Formula, Symmetry, Case, experiment, Functional, Computed band gap [eV]
PdS2Cl6, #2, at 2 GPa, -, LAK, 1.88
scandium gallium aluminum nitride ScGaAlN3, #44, -, -, evGW@r²SCAN, 3.50
intermetallic Ni2AgIn, #123, -, -, SCAN, 0.00
sodium gallium silicide NaGaSi, #194, -, -, CAM-B3LYP, 2.81
rock-salt ZnO, Fm-3m, -0.75% uniaxial strain along [001], unstrained ZnO (phase not stated): band gap = 3.37 eV (bulk literature value), HSE06, 2.63
InGaSe2I2, Cm, +1.5% biaxial strain in the (010) plane, -, TASK, 2.12
MgIn2HfO6, R3, "-4.5% uniaxial strain along [11-20], other dimensions held", -, HSEsol, 4.35
strontium zinc oxide SrZn2O3, #71, -, -, LDA (VWN), 1.30
titanium nitride Ti3N4, #220, on the lattice of Zr3N4, unstrained Ti3N4 (phase not stated): optical gap = 0.93 eV, GW (G₀W₀@r²SCAN), 1.04
B20 NiSi, P213, -2% biaxial strain in the (001) plane, "unstrained NiSi (Pnma): band gap = 0 eV (a metal, no gap)", HSE06, 0.00
CdAlPS, #160, -, -, PBEsol, 1.79
intermetallic Hf2MoIn, #65, -, -, HSE03, 0.00
MgHgO2, R-3m, at 16 GPa, -, evGW0@r²SCAN, 2.76
Cu2SiS3, #36, +0.75% biaxial strain in the (010) plane, unstrained Cu2SiS3 (Cc): band gap = 2.56 eV (powder), HISS, 2.83
lithium iridium oxide LiIrO2, #166, -, -, DSH, 4.14
Ce2O2Se, #164, -, -, PBEsol+SOC, 0.00
Al3N2P, #44, -, -, TASK, 0.42
sodium magnesium hydride Na2MgH4, #139, -, -, HSE06, 4.54
gallium aluminum antimonide GaAl2Sb3, #156, at 4 GPa, -, evGW0@r²SCAN, 1.51
LiLa2CuO2S2, #115, -, -, HSE06, 3.34
strontium indium arsenide Sr3In2As4, #12, -, -, AM05, 0.17
rock-salt TiC, Fm-3m, -, -, HSE03, 0.00
strontium zirconium oxide SrZrO3, #74, -, -, DD-RSH-CAM, 6.31
intermetallic HfTaIn4, #123, -, -, r²SCAN-L, 0.00
intermetallic Ba6Sr2MgCa3, #44, -0.75% uniaxial strain along [100], -, r²SCAN, 0.00
intermetallic HfIrAuSn, #119, -, -, r²SCAN, 0.00
hafnium gallium germanide HfGaGe, #74, -, -, HISS, 0.00
intermetallic WMo3, #71, on the lattice of TiMo3, -, HSE03, 0.00
GdTeF, P4/nmm, -, -, B3LYP, 1.36
CdHgTeSe, Cm, on the lattice of MgHgTeSe, -, HSE06, 0.66
SbAsO4, #88, -, -, PBEsol, 2.15
cadmium mercury zinc telluride CdHgZn2Te4, #156, -, -, HSE06, 1.11